Computed values

LDA run on Cs₂CuF₄ (space group I4/mmm, No. 139), at 2 GPa finished: calculated band-gap energy = 0.0 eV
HSE run on Al₂BiO₆Sc (space group R3, No. 146) finished: calculated band-gap energy = 4.1 eV
r²SCAN run on PtCu3Al6 (space group Pm) finished: calculated band-gap energy = 0.0 eV
GGA-PBE run on ordered Sc₀.₅Al₀.₅N (space group P6̄m2, No. 187) finished: calculated band-gap energy = 1.8 eV
GGA-PBE run on AlGa₂Sb₃Se₉, 2D sheet finished: calculated band-gap energy = 0.6 eV
GW (G0W0@PBEsol) run on S₂ScTl (space group P6₃/mmc, No. 194) finished: calculated band-gap energy = 1.5 eV [experiment: band gap = 1.51 eV (optical)]
AM05 run on FNaNb₄O₅ (space group P4/mmm, No. 123), +2% biaxial strain in the (001) plane finished: calculated band-gap energy = 0.0 eV
LAK run on tetragonal PbTiO3 (space group P4mm), +2.4% biaxial strain in the (100) plane finished: calculated band-gap energy = 2.5 eV
TASK run on ordered W₀.₂₅Mo₀.₇₅S₁.₅Se₀.₅ (space group Cm, No. 8), at 3 GPa finished: calculated band-gap energy = 0.9 eV
GGA-PBE run on ordered NiGe₀.₅Si₀.₅ (space group P2₁/m, No. 11), -2.4% uniaxial strain along [100] finished: calculated band-gap energy = 0.0 eV
revTPSS run on Ba₂FeTaO₆ (barium iron tantalate) (space group P4/mmm, No. 123), on the lattice of Ba2ScTaO6 finished: calculated band-gap energy = 0.0 eV
BLYP run on Ta2NbSi6 (space group C222), on the lattice of Ta2NbGe6 finished: calculated band-gap energy = 0.0 eV
r²SCAN run on ordered Sn₀.₅Ge₀.₅Se (space group R3̄m, No. 166), +1% biaxial strain in the (0001) plane, other dimensions held finished: calculated band-gap energy = 0.0 eV
revTPSS run on Fe₃Ge₆Mo₃Zr (space group Cmm2, No. 35) (remark: not the ground state) finished: calculated band-gap energy = 0.0 eV
GGA-PBE run on ordered Hf₀.₂₅Ti₀.₇₅Si₂ (space group C222, No. 21), -2.4% biaxial strain in the (001) plane finished: calculated band-gap energy = 0.0 eV
PBE0@PBE run on KLiO8Cl2 (space group R-3m), at 5 GPa finished: calculated band-gap energy = 9.1 eV
HSEsol run on WS2 (space group P42/mnm), on the lattice of SnS2 finished: calculated band-gap energy = 0.0 eV [experiment: WS2 (P63/mmc): band gap = 1.3 eV (single crystal, p-type)]
GGA-PBE run on Ge₂Si₄W₃ (space group Fmm2, No. 42), +1.6% biaxial strain in the (010) plane finished: calculated band-gap energy = 0.0 eV
PBE0 run on GeSi5N8 (space group Pm), -1.2% biaxial strain in the (100) plane finished: calculated band-gap energy = 6.5 eV
GGA-PBEsol run on Sr2RuTaO6 (space group P4/mmm), -0.8% biaxial strain in the (001) plane finished: calculated band-gap energy = 0.0 eV
GW (G0W0@PBE) run on cubic lithium iodide, -3% biaxial strain in the (001) plane, other dimensions held finished: calculated band-gap energy = 5.8 eV [experiment: unstrained LiI (Fm-3m): band gap = 6.0 eV]
HSE run on GeSSe (space group C2, No. 5), C2 order finished: calculated band-gap energy = 2.7 eV
GGA-PBE run on Bi₂O₂Se (bismuth oxyselenide) (space group I4/mmm, No. 139) finished: calculated band-gap energy = 0.4 eV
PBE+D3(BJ) run on ordered In₀.₅Ga₀.₅S₀.₂₅Se₀.₇₅ (space group P3m1, No. 156), +1% biaxial strain in the (0001) plane finished: calculated band-gap energy = 0.4 eV